DFT-r2SCAN predicts that CaBeAlCN [P3m1, No. 156] has a mean atomic volume of 11 A^3/atom.
r2SCAN+rVV10 gives CdI [Pnnm, No. 58] a mean atomic volume of 35 A^3/atom.
DFT-r2SCAN gives Li3Pt4Ge [R-3m, No. 166] a mean atomic volume of 13 A^3/atom.
r2SCAN+rVV10 gives CsBaP [P6_3/mmc, No. 194] a mean atomic volume of 34 A^3/atom.
r2SCANh predicts that GaTh3N5 [P4/ncc, No. 130] has a mean atomic volume of 15 A^3/atom.
DFT-HSE06 predicts that Ca2MgAs2 [Cmc21] has a mean atomic volume of 25 A^3/atom.
DFT-r2SCAN gives CuTi2BSe2 [P3m1] a mean atomic volume of 16 A^3/atom.
Experiment gives Al2O3 (R-3c) a volume of 8.47 Å³/atom (300 K, diffraction). DFT-r2SCAN gives Al2O3 [Cm, No. 8] a mean atomic volume of 10 A^3/atom.
When Na3P (P63/mmc) is measured, the volume is 23.32 Å³/atom (165 K, diffraction). r2SCANh gives Na3P [Fm-3m, No. 225] a mean atomic volume of 21 A^3/atom.
As measured, Li2Si2O5 (Ccc2) has a volume of 11.23 Å³/atom (293 K, diffraction). DFT-r2SCAN gives Li2Si2O5 [Imm2, No. 44] a mean atomic volume of 11 A^3/atom.
r2SCAN+U gives BaBi2Co2O8 [R-3] a mean atomic volume of 15 A^3/atom.
r2SCAN+rVV10 gives In7As5S3 [Cm, No. 8] a mean atomic volume of 27 A^3/atom.
DFT-r2SCAN gives YGeI [P-3m1] a mean atomic volume of 31 A^3/atom.
DFT-r2SCAN predicts that Sm6TaO12 [R-3] has a mean atomic volume of 15 A^3/atom.
DFT-r2SCAN predicts that Cs2TlCuVTe4 [P212121] has a mean atomic volume of 38 A^3/atom.
DFT-r2SCAN predicts that V7S13 [R3, No. 146] has a mean atomic volume of 18 A^3/atom.
DFT-HSE06 predicts that NdDyBiO4Cl [P4mm] has a mean atomic volume of 17 A^3/atom.
Measurements on SrNbO3 (Pnma) find a volume of 13.07 Å³/atom (diffraction). DFT-r2SCAN gives cubic perovskite SrNbO3 [Pm-3m] a mean atomic volume of 13 A^3/atom.
DFT-r2SCAN gives ZrNbCN [P6_3mc, No. 186] a mean atomic volume of 12 A^3/atom.
DFT-r2SCAN gives Po2Te [P4/mmm] a mean atomic volume of 36 A^3/atom.
Experiment gives KHoS2 (R-3m) a volume of 25.39 Å³/atom (303 K, diffraction). r2SCAN+rVV10 predicts that KHoS2 [R-3m] has a mean atomic volume of 25 A^3/atom.
DFT-r2SCAN gives Hf4ZrAl3C7 [P6_3/mmc, No. 194] a mean atomic volume of 12 A^3/atom.
r2SCAN+rVV10 predicts that SrAs2 [P2_1/c, No. 14] has a mean atomic volume of 27 A^3/atom.
DFT-r2SCAN predicts that NiPd4In5 [P4/mmm, No. 123] has a mean atomic volume of 17 A^3/atom.